Calculated properties

At the BLYP level, SnSi3 (R3m) shows a volume of 25.4 Å³/atom.

According to PBEsol, cubic VRuCuZn (F-43m, No. 216) has a density of states within about 0.2 eV of the Fermi level of 1.042 states/eV per atom, a mean Fermi velocity of 2.724 10⁵ m/s, a spin polarisation near the Fermi level of 14.57 % and a largest spin moment on one atom of 0.467 μB.

At the PBEsol level, tetragonal YRh2B2C (I4/mmm, No. 139) shows a density of states within about 0.2 eV of the Fermi level of 0.340 states/eV per atom, a Drude plasma energy (mean over directions) of 4.671 eV, a Drude plasma energy (in the basal plane) of 4.743 eV, a Drude plasma energy (along c) of 4.524 eV, a resistivity times mean free path, ρλ (mean over directions) of 12.92 10⁻¹⁶ Ω m² and a resistivity times mean free path, ρλ (in the basal plane) of 12.50 10⁻¹⁶ Ω m².

At the HSE06 level, rhombohedral ScYS3 (R3c, No. 161) shows a calculated band gap of 3.01 eV.

At the r2SCAN level, cubic TiCu2Zn (F-43m, No. 216) shows a density of 7.645 g/cm³, a mean distance to the nearest neighbour of 2.569 Å, a lattice constant a of 5.933 Å and a mean distance from the Zn site to its 8 nearest neighbours of 2.569 Å.

According to rev-vdW-DF2, monoclinic ordered Cs1.5Rb0.5LiP (Pm, No. 6) (-3% [100] uniaxial strain) has a volume of 34.5 Å³/atom.

According to PBEsol, tetragonal LaVO4 (I4_1/a, No. 88) (initially C2/c) has a shear modulus (Hill average) of 47.25 GPa, a Young's modulus (Hill average) of 127.1 GPa, an energy relative to the I41/amd structure of 25.45 meV/atom, a Poisson's ratio (Hill average) of 0.344 and a longitudinal speed of sound in a polycrystal of 6.114 km/s.

At the LDA level, tetragonal Na2TlNbO4 (I-42m, No. 121) shows an energy of formation of -2.23 eV/atom.

According to r2SCAN, NiAs-type MgTe (under biaxial strain of +1% in the (0001) plane) has a strain normal to the (0001) plane of -0.516 %.

In the lab, BeS (F-43m) shows a bulk modulus of 105 GPa. At the PBEsol level, zinc-blende BeS shows a bulk modulus of 97 GPa.

According to PBEsol, tetragonal CaTiN2 (P4/nmm, No. 129) (fixed CaHfN2 cell) (remark: doubtful: two programs disagree under PBEsol) has a mean electronic relative permittivity of 9.256 and a long-wavelength refractive index (mean over directions) of 3.042.

According to r2SCAN, high-temperature tetragonal NbPO5 has an energy of formation of -2.69 eV/atom.

When unstrained WS2 (P63/mmc) is measured, the volume is 17.68 Å³/atom (diffraction). According to GFN1-xTB (tight binding), 2H-WS2 (-1% [1-100] uniaxial strain) (remark: doubtful: it relaxed to a cell whose proportions differ from the given one's by over 8%) has a volume of 17.0 Å³/atom.

As measured, LaNbO4 (C2/c) has an optical gap of 4.35 eV (from a fit that allows for excitons, at an unstated temperature, by diffuse reflectance, on a powder). At the M11 level, monoclinic LaNbO4 shows a calculated band gap of 10.97 eV.

At the PBEsol level, YIn2AlN4 (Pm) shows an energy of formation of -0.69 eV/atom.

According to PBEsol, orthorhombic Pt2Ni2CuRu3 (Fmmm, No. 69) has a volume of 12.9 Å³/atom.

At the r2SCAN+D3(BJ) level, rhombohedral TaNSe (R-3m, No. 166) (remark: doubtful: the gap is so narrow that the bands may be inverted) shows a mean electron mass of 1.41 m_e.

According to MACE-MPA-0 (machine-learned potential), tetragonal TiZrGe (I4/mmm, No. 139) has a lowest optical phonon at the zone centre (negative if imaginary) of 101.5 cm⁻¹.

At the r2SCAN level, tetragonal ZrRhCuSi2 (I-4m2, No. 119) shows a resistivity times mean free path, ρλ (along c) of 13.09 10⁻¹⁶ Ω m².

According to r2SCAN-L, orthorhombic K3Na6As2P (Immm, No. 71) has a calculated band gap of 1.12 eV.

At the AM05 level, rhombohedral OsAlCl6 (R-3m, No. 166) (fixed OsTlCl6 cell) shows a largest spin moment on one atom of 1.838 μB.

At the PBEsol level, tetragonal BaGa2 (I4_1/amd, No. 141) shows a lowest optical phonon at the zone centre (negative if imaginary) of 56.51 cm⁻¹.

According to DD-r2SCANH, tetragonal ZrGeO4 (I4_1/amd, No. 141) (under biaxial strain of +0.5% in the (001) plane) has a calculated smallest direct gap of 7.400 eV.

According to MACE-MPA-0 (machine-learned potential), tetragonal CoAgSn4 (P4/mmm, No. 123) has a volume of 23.1 Å³/atom.